Computed values

DFT (r2SCAN) predicts that Al3CuHf2 (R-3m) has a shear modulus of 96.9 GPa, a Young's modulus of elasticity of 234 GPa, a Poisson ratio of 0.21, a density of 8.46 g/cm^3, a B of 134 GPa and an elastic anisotropy index Aᵁ of 0.03. hybrid DFT (HSE06) predicts that BiPbO2I (Cmcm) has a theoretical bandgap energy of 2.84 eV. Experimentally, BiPbO2I (alloy, I4/mmm) has a band gap of 2.2 eV (absorption edge in diffuse reflectance at ambient pressure). DFT (r2SCAN) gives UAu2Si2 (I4/mmm) a 6d orbital population per U atom (occupied states) of 2.6, a centroid of the occupied U 6d PDOS (E_F = 0) of -3.49 eV, a 5f orbital population per U atom (occupied states) of 3.1, a centroid of the occupied U 5f PDOS (E_F = 0) of -0.53 eV, a 5d orbital population per Au atom (occupied states) of 9.6 and a centroid of the occupied Au 5d PDOS (E_F = 0) of -5.80 eV. DFT (r2SCAN) predicts that GaRh3B (P63/mmc) has an imaginary part of the interband dielectric function at 3 eV of 12 and an imaginary part of the interband dielectric function at 5 eV of 9.1. DFT (r2SCAN) gives CsRbC2 (Pnma) a theoretical volume deformation potential of the minimum direct band gap of 0.06 eV and a B of 17.6 GPa. r²SCAN + spin-orbit coupling gives VN3S2Cl2 (P-1) a SOC-induced valence-band spin splitting of 0.00 meV, a valence-band linear Rashba/Dresselhaus spin-splitting coefficient of 0.00 eV Å, a conduction-band spin splitting of 0.00 meV and a conduction band spin splitting parameter α_c of 0.00 eV Å. r²SCAN+rVV10 gives C17H17NO (P21) a Bader volume averaged over C sites of 10.6 Å³, a Bader volume averaged over H sites of 6.4 Å³, a Bader volume averaged over O sites of 16.5 Å³ and a Bader volume averaged over N sites of 14.2 Å³. r²SCAN shifted to the HSE06 gap gives RbGaH2P2O6 (P63mc) a direct-transition absorption onset at α = 1 × 10⁴ cm⁻¹ of 7.60 eV, a theoretical onset energy in excess of the band gap E_g of 1.11 eV, a direct-transition absorption onset at α = 10 × 10⁴ cm⁻¹ of 8.04 eV, a coefficient of direct absorption for 589 nm light of 0.00 per μm and an ideal solar cell efficiency for a 0.5 μm thick absorber with direct absorption only of 0.0 %. hybrid DFT (HSE06) gives PaLa2NaSe6 (R3) a theoretical minimum direct band gap of 2.91 eV, a theoretical E_gap with SO coupling of 2.71 eV and a theoretical smallest same-k valence-to-conduction gap with SOC of 2.75 eV. DFT (r2SCAN) gives Ca5Pd6Sn (Immm) an atomic volume of 20.7 Å^3/atom. DFT (r2SCAN) gives K3IrO4 (I4/mmm) a mean Ir spin magnetic moment including the spin polarization it induces of 2 μB. r²SCAN+rVV10 predicts that Hg2AgKCl6 (C2/c) has a Bader volume averaged over K sites of 20.6 Å³, a Bader volume averaged over Ag sites of 19.4 Å³, a Bader volume averaged over Hg sites of 22.8 Å³ and a Bader volume averaged over Cl sites of 29.7 Å³. hybrid DFT (HSE06) gives ZnRb2CsH5 (I4/mcm) a theoretical bandgap energy of 3.88 eV. DFT (r2SCAN) predicts that K2PtN3O6Cl3 (P21/m) has a ΔH_f of -0.89 eV/atom. DFT (r2SCAN) predicts that BaPd2Zn2 (Fddd) has a 5p orbital population per Ba atom (occupied states) of 6.0, a centroid of the occupied Ba 5p PDOS (E_F = 0) of -13.87 eV, a 4d orbital population per Pd atom (occupied states) of 9.6, a centroid of the occupied Pd 4d PDOS (E_F = 0) of -3.03 eV, a 3d orbital population per Zn atom (occupied states) of 10 and a centroid of the occupied Zn 3d PDOS (E_F = 0) of -7.31 eV. r²SCAN+rVV10 shifted to the HSE06 gap predicts that NaUCl4 (C2/m) has a static index of refraction (electronic only) of 1.77, an ε_∞ of 3.15, an index of refraction n for 589 nm light of 1.92, a static electronic birefringence of 0.101, a Δn at 589 nm of 0.290 and a direct-transition absorption onset at α = 1 × 10⁴ cm⁻¹ of 2.22 eV. r²SCAN+rVV10 gives Cu2TlCs2Cl7 (I4/mmm) a NN Cu–Cl separation of 2.35 angstrom, a NN Tl–Cl separation of 3.35 angstrom and a NN Cs–Cl separation of 3.43 angstrom. hybrid DFT (HSE06) predicts that PtNaCsP2 (Cmcm) has a theoretical bandgap energy of 0.96 eV. DFT (r2SCAN) gives GaMn6CrN2 (P4/mmm) a real permittivity ε′ at 633 nm of 5.1 and an imaginary permittivity ε″ at 633 nm of 15. r²SCAN+rVV10 gives C6H12CaO12Zn (C2/c) a NN H–O separation of 0.97 angstrom, a NN H–C separation of 1.09 angstrom, a NN C–O separation of 1.25 angstrom, a NN Zn–O separation of 2.04 angstrom and a NN Ca–O separation of 2.38 angstrom. DFT (r2SCAN) predicts that Pd8ZnBi2 (C2/m) has an imaginary part of the interband dielectric function at 0.5 eV of 97, an imaginary part of the interband dielectric function at 0.75 eV of 59, an imaginary part of the interband dielectric function at 1 eV of 39, an imaginary part of the interband dielectric function at 1.25 eV of 33, an imaginary part of the interband dielectric function at 1.5 eV of 28 and an imaginary part of the interband dielectric function at 2 eV of 20. r²SCAN+rVV10 predicts that C6H8N2OS (P21/c) has a S quadrupolar coupling magnitude of 34.2 MHz and a position of the highest-frequency peak in the sulfur NQR spectrum of 18.3 MHz. DFT (r2SCAN) gives ScZr4 (I4/m) a NN Sc–Zr separation of 3.20 angstrom and a smallest zirconium–zirconium separation d_min of 3.20 angstrom. DFT (r2SCAN) predicts that Zn11CoSc (C2/m) has a Co quadrupolar coupling magnitude of 21.9 MHz and a position of the highest-frequency peak in the cobalt NQR spectrum of 4.47 MHz.